Simulation summary

FeIrMn$_2$ (space group #225), [001] axis strained by +1%, remaining dimensions unchanged | MS2 | magnetic moment 1.8 μ_B/atom
rock-salt ScN (space group #225) | LDA+SOC | DOS within ~0.2 eV of E$_F$ 0.032 states/eV per atom
SnMgO$_2$, 2D slab, ε$_{xx}$ = +3%, other strain components zero, x ∥ shortest lattice vector | PBE | mean nearest-neighbour distance 2.080 angstrom | thickness t measured between outermost atomic centres 1.420 angstrom | d$_{min}$(Sn–first shell) 2.268 angstrom | longest Sn–neighbour distance in the first coordination sphere 2.282 angstrom
Si7C3 (space group R3m), -1.5% biaxial strain in the (0001) plane | BLYP | DOS within ~0.2 eV of E$_F$ 0.161 states/eV per atom | half-trace of the in-plane stress tensor (compression negative) -3.282 GPa
SnS, sheet | PBEsol | E$_{form}$ -0.4 eV per atom
WTa3Si4 (space group Pmm2) | PET-MAD-S 1.6 (machine-learned potential) (remark: doubtful: it relaxed to a cell whose proportions differ from the given one's by over 8%) | bulk modulus K 185 GPa
W$_2$MoN$_3$ (space group #44), under biaxial strain of -1.2% in the (001) plane | SevenNet-0 (machine-learned potential) | average volume per atom 10 Å3/atom
rock-salt GaAs (space group Fm-3m) | revPBE+D3(BJ) (remark: without LO-TO splitting) | maximum zone-center phonon frequency (no LO-TO splitting) 145 cm-1; vs lab value: GaAs (F-43m): highest zone-centre phonon 268.2 cm⁻¹ (far-infrared ellipsometry)
TiRu$_3$Al$_6$ (space group #38), under biaxial strain of -1% in the (010) plane | PBEsol | DOS within ~0.2 eV of E$_F$ 0.431 states/eV per atom | ΔE vs. the undeformed cell 2.921 meV per atom | half-trace of the in-plane stress tensor (compression negative) -3.394 GPa
Zn7SeSTe5 (space group Cm) | LDA | calculated smallest direct gap 0.979 eV
ordered Mg$_{0.5}$Zn$_{0.5}$S$_{0.75}$Se$_{0.25}$ (space group #156), under biaxial strain of +2.4% in the (10$\bar{1}$0) plane | PBEsol | average volume per atom 22 Å3/atom
Ga$_2$AlAs$_3$ (space group #156), under biaxial strain of +2.4% in the (0001) plane | HSE06@PBE (remark: doubtful: the step to a band edge, which was taken from another method's bands, may not hold here) | calculated bandgap energy 1.0 eV
HfSiC2 (space group P3m1), -1% uniaxial strain along [0001] | r2SCAN | average volume per atom 13 Å3/atom
GdScTe$_2$ (space group #166) | SCAN (remark: doubtful: it includes the strain energy of another functional's geometry) | E$_{form}$ -1.3 eV per atom
Bi$_2$Se$_3$, 2D slab | HSE06 | calculated bandgap energy 1.4 eV
Sn$_2$ZrSiGe$_4$ (space group #6) | LDA (remark: without LO-TO splitting) | maximum zone-center phonon frequency (no LO-TO splitting) 345 cm-1
Pd$_3$Fe (space group #221), same cell size and shape as Ni$_3$Fe | EAM (force field) | min. optical phonon freq. at Γ (imag. as negative) 200.6 cm-1
RbNiAsO4 (space group R-3) | PBE+U | largest single-site spin moment (m$_{max}$) 1.800 μB
CrWVO$_6$ (space group #113) | PBE | magnetic moment 0.6 μ_B/atom
Hf$_5$CuSn$_3$ (space group #193), under biaxial strain of -1% in the (0001) plane | PBEsol | average volume per atom 20 Å3/atom
elpasolite K$_2$LiScF$_6$, at 6 GPa | PBE | calculated bandgap energy 6.9 eV
YLuO$_3$ (space group #167) | HSE06@PBE | calculated bandgap energy 5.3 eV
ordered Hg$_{0.125}$Cd$_{0.875}$S$_{0.75}$Se$_{0.25}$ (space group #8) | HSE06 | calculated bandgap energy 1.6 eV
AgO (space group #131), ε$_{biax}$ = +1.5% in the (001) plane, all other strains zero | PBEsol | min. optical phonon freq. at Γ (imag. as negative) 121.3 cm-1
AlB$_5$N$_6$ (space group #156), +2% [1$\bar{1}$00] uniaxial strain | PET-OMat-S+D3(BJ) (machine-learned potential) | average volume per atom 7 Å3/atom
BiTeCl, 2D slab | PBEsol | VBM depth below vacuum 5.9 eV
ordered Si$_{0.5}$Sn$_{0.5}$ (space group #8), under biaxial strain of -2% in the (010) plane | PBE | DOS within ~0.2 eV of E$_F$ 0.074 states/eV per atom | ΔE vs. the undeformed cell 8.319 meV per atom | half-trace of the in-plane stress tensor (compression negative) -2.371 GPa
In4C2Sn (space group R3m) | rev-vdW-DF2 | average volume per atom 22 Å3/atom
Bi2O2Se (space group I4/mmm), +1.5% uniaxial strain along [001] | GW (G0W0 from PBE) | calculated smallest direct gap 2.093 eV
SnZnTe$_2$, 2D slab | HSE06@PBE (remark: doubtful) | VBM depth below vacuum 6.1 eV
InGa2N3 (space group Cmc21) | PET-MAD-S 1.6 (machine-learned potential) | average volume per atom 13 Å3/atom
PtGe$_2$ (space group #58), under biaxial strain of +2% in the (001) plane | LDA | DOS within ~0.2 eV of E$_F$ 0.382 states/eV per atom